- Ta2Mo2AsP3 (Cm, No. 8), (010) slab, slab thickness = 8.3 Å: DFT-PBEsol density of states within about 0.2 eV of the Fermi level 0.599 states/eV per atom
- Nb2N3 (P-3m1, No. 164), (10-10) slab, slab thickness = 10.4 Å: DFT (LDA) work function 3.4 eV
- B2NP (P3m1, No. 156), (11-20) slab, slab thickness = 8.6 Å: DFT-PBEsol surface energy 0.1 J/m²
- Ti4AlN3 MAX phase, substitutional Cl impurity at the N site (site 2 of 2), 16.7% Cl-doped: DFT-PBEsol lattice constant a 2.985 Å, lattice constant c 24.58 Å, mean distance from the doped site to its 6 nearest neighbours 2.657 Å, change in volume per atom 7.278 %
- SnGeSb4Te8 (C2/m, No. 12), two-dimensional structure, thickness 1 layer: PET-MAD-S 1.6 (machine-learned potential) (remark: doubtful: it includes the strain energy of another functional's geometry) formation energy -0.1 eV per atom
- Si3C5 (P-43m, No. 215): MEAM (force field) bulk modulus 191 GPa
- Cd3Se2Te (P3m1), (11-20) surface, 6.6 Å film: TPSS ionization energy 5.5 eV
- YLuAl2O6 (R32, No. 155): HSE06@PBE calculated band gap 7.1 eV
- ordered Ge1.5Si1.5N4 (Pm, No. 6): DFT (r2SCAN) density 4.332 g/cm³, mean distance to the nearest neighbour 1.758 Å, lattice constant a 7.816 Å, lattice constant b 2.990 Å, lattice constant c 7.817 Å, β of the conventional cell 119.6 °
- WPtPd (Imm2), (100) surface, 6.9 Å film: DFT-PBE density of states within about 0.2 eV of the Fermi level 0.760 states/eV per atom
- hafnium diselenide (P21/c, No. 14), (001) slab, slab thickness = 13.2 Å: HSE06@PBE calculated smallest direct gap 1.905 eV; vs observed: bulk HfSe2 (1T, P-3m1): smallest direct gap 2.02 eV (reflectivity)
- LaAl4 (I4/mmm), (100) surface, 6.5 Å film: DFT-PBE (remark: doubtful) density of states within about 0.2 eV of the Fermi level 0.349 states/eV per atom
- Ti2HfCN2 (Imm2, No. 44), (010) slab, slab thickness = 4.3 Å: DFT-PBEsol work function 2.8 eV
- ordered W0.5Mo0.5Ge (P-3m1, No. 164), (10-10) slab, slab thickness = 8.2 Å: DFT-PBEsol density of states within about 0.2 eV of the Fermi level 0.719 states/eV per atom
- TiVC2 (R-3m, No. 166): DFT (LDA) calculated band gap 0.0 eV
- lithium hydride (Fm-3m, No. 225), (001) slab, slab thickness = 22.1 Å: DFT-PBE calculated band gap 2.4 eV